Simulation summary

Q: What does PET-MAD-S 1.6 (machine-learned potential) give for Ca2Sn2SiP (P4mm, #99)?
A: The bulk modulus K is 41 GPa.

Q: What does PBEsol give for ordered Cs0.5Na0.5MgP (P4mm, #99)?
A: The formation energy is -0.60 eV per atom.

Q: What does PBEsol give for MgTiF6 (Fm-3m, #225)?
A: The formation energy is -3.50 eV per atom.

Task: estimate the HSE06 result for Ti2W (I4/mmm) (-1.5% biaxial strain in the (001) plane).
Answer: calculated band gap 0.00 eV

Task: estimate the PBEsol+DMFT result for BaMnWO6 (P312, #149).
Answer: largest long-lived d-shell local moment in the paramagnetic state 2.944 Bohr magnetons and largest instantaneous d-shell magnetic moment 3.148 Bohr magnetons

Task: estimate the PBEsol+D3 result for Na2HgO2 (I4/mmm, #139) (uniaxial strain ε = -0.5% along [100]).
Answer: elastic strain energy 0.083 meV/atom and uniaxial normal stress (compression negative) -0.372 GPa

Task: estimate the r²SCAN result for Mg2Y2LuIn (P-3m1, #164) ((0001) biaxial strain, ε = -1.5%).
Answer: electronic DOS in a window of about ±0.2 eV centered on the Fermi energy 0.710 states/eV per atom, elastic strain energy 5.330 meV/atom and average in-plane stress (tensile positive) -2.241 GPa

Task: estimate the PBEsol result for ordered Mg0.5Cd0.25Zn0.25Se0.75S0.25 (Amm2, #38).
Answer: isotropic aggregate VP 4.343 km/s, polycrystalline shear wave velocity 2.073 km/s and ΘD (elastic) 238.2 K

Task: estimate the AM05 result for h-TiAl2.
Answer: electronic DOS in a window of about ±0.2 eV centered on the Fermi energy 0.430 states/eV per atom

Q: What does PBEsol give for Be2HgZnTe4 (Cm)?
A: The bulk modulus K is 51 GPa.

Task: estimate the LDA result for In2SnTe (I-42d).
Answer: formation energy -0.10 eV per atom

Task: estimate the EAM (force field) result for L12 TiPt3 (Pm-3m, #221) (uniaxial strain ε = -2% along [111]).
Answer: volume 15.4 A^3/atom
As measured, unstrained TiPt3 (Pm-3m) has a volume of 14.80 Å³/atom (diffraction).

Q: What does PET-OMat-S (machine-learned potential) give for CsAgAu2Se2 (C2/m, #12)?
A: The lowest optical-branch frequency at the BZ center (negative for an imaginary mode) is 31.69 cm⁻¹.

Task: estimate the r2SCAN+D3(BJ)-ATM result for MgBi4O8 (P-1, #2) ((001) biaxial strain, ε = -2%).
Answer: elastic strain energy 6.950 meV/atom and average in-plane stress (tensile positive) -3.798 GPa

Task: estimate the WC result for TiAu4 (I4/m, #87) (uniaxial strain ε = -0.75% along [100]).
Answer: electronic DOS in a window of about ±0.2 eV centered on the Fermi energy 0.709 states/eV per atom

Task: estimate the HSE06 result for Sm2ZnIn (P4/mmm, #123) (remark: doubtful: the cells may be in different spin or electronic states, so their differences needn't come from the stated change).
Answer: volume 30.4 A^3/atom